Calculated properties

formula, symmetry, system, functional, remark, result, measured
N, P21, at 3 GPa, rev-vdW-DF2, doubtful: the cell isn't fully relaxed, volume 15 Å³/atom, -
W4Mo3, R-3m, -, HSE06 hybrid DFT, -, elastic constant C33 503.4 GPa; elastic constant C44 179.6 GPa; Poisson's ratio (Hill average) 0.279; longitudinal speed of sound in a polycrystal 5.845 km/s; transverse speed of sound in a polycrystal 3.234 km/s; elastic Debye temperature 428.8 K, -
montroydite (HgO), -, -, rev-vdW-DF2, -, computed smallest direct gap 1.398 eV, -
Cs2K2HfSe4, C222, -, PET-OMat-S (machine-learned potential), without LO-TO splitting, top optical phonon 232 cm-1, -
Cs2ThCl6, Fm-3m, -, DFT (PBEsol), -, Poisson's ratio (Hill average) 0.292; longitudinal speed of sound in a polycrystal 2.011 km/s; transverse speed of sound in a polycrystal 1.089 km/s; elastic Debye temperature 111.8 K, -
ordered Mg0.2Cd0.8Se0.4Te0.6, R3m, -, PBEsol+D3, doubtful: it includes the strain energy of another functional's geometry, energy of formation -0.4 eV/atom, -
Sr2SnO2S2, C2/m, -, HSE06 hybrid DFT, -, computed band gap 3.5 eV, -
Ba2O6RuZn, Fm-3m, -, PBEsol+SOC, not the ground state, "density of states within about 0.2 eV of the Fermi level 0.525 states/eV per atom; largest spin moment on one atom 1.184 μB; largest orbital moment on one atom, in size 0.058 μB", -
Ti3HfCN3, P4/mmm, "+4.5% uniaxial strain along [110], other dimensions held", HSE06 hybrid DFT, -, computed band gap 0.0 eV, -
AgAl4Co2Ni, Pmm2, -, optB88-vdW, -, net moment 0.0 μB/atom, -
CCuNO, P21/m, -, DFT-LDA, -, computed smallest direct gap 3.189 eV, -
B20 MnSi, -, -1% biaxial strain in the (110) plane, DFT (PBEsol), -, volume 11 Å³/atom, unstrained MnSi (P213): volume = 11.82 Å³/atom (diffraction)
Ge2N2O, Cmc21, +1% uniaxial strain along [010], DFT-LDA, -, mean electron mass 0.35 m_e, -
BrCN, P4/nmm, at 1.5 GPa, HSE06+D3, -, lowest optical phonon at the zone centre (negative if imaginary) 67.47 cm⁻¹, -
ordered In0.375Al0.625As0.375Sb0.625, R3m, -, DFT (PBEsol), -, elastic constant C44 23.85 GPa; Poisson's ratio (Hill average) 0.290; Vickers hardness (empirical estimate) 3.939 GPa; longitudinal speed of sound in a polycrystal 4.309 km/s; transverse speed of sound in a polycrystal 2.344 km/s; elastic Debye temperature 254.3 K, -
ordered HgSn2Se2.5Te0.5, P3m1, -, OFR2, -, volume 26 Å³/atom, -
GePb2Pd9, P-3m1, -, PET-OMat-S (machine-learned potential), -, shear modulus (Hill average) 41.62 GPa; Young's modulus (Hill average) 113.1 GPa; elastic constant C11 199.1 GPa; elastic constant C12 101.9 GPa; elastic constant C13 98.41 GPa; elastic constant C33 206.2 GPa, -
As2Cu2Ge, I-42d, -, DFT-LDA, -, volume 18 Å³/atom, -
Ca3Ga3O14SbSi2, P321, -1.5% biaxial strain in the (0001) plane, HSE06 hybrid DFT, -, strain normal to the (0001) plane 1.039 %, -
Co3Ga2In2, R-3m, +1.5% biaxial strain in the (10-10) plane, PET-OMat-S (machine-learned potential), -, volume 16 Å³/atom, -
CoLiSiZr, F-43m, -, DFT (PBEsol), -, elastic constant C44 99.38 GPa; Poisson's ratio (Hill average) 0.250; longitudinal speed of sound in a polycrystal 6.798 km/s; transverse speed of sound in a polycrystal 3.923 km/s; elastic Debye temperature 551.9 K, -
GeRb2Sb2, Ibam, on the lattice of Rb2SnSb2, r2SCAN meta-GGA, -, shear modulus (Hill average) 7.15 GPa; Young's modulus (Hill average) 17.64 GPa; Poisson's ratio (Hill average) 0.234; longitudinal speed of sound in a polycrystal 2.363 km/s; transverse speed of sound in a polycrystal 1.392 km/s, -
SrNi2Ga2, I4/mmm, -, HSE06 hybrid DFT, doubtful: it relaxed to a cell whose proportions differ from the given one's by over 8%, volume 19 Å³/atom, -
CoRu3Si5W, P4mm, +2.4% biaxial strain in the (001) plane, HSE12s, -, computed band gap 0.0 eV, -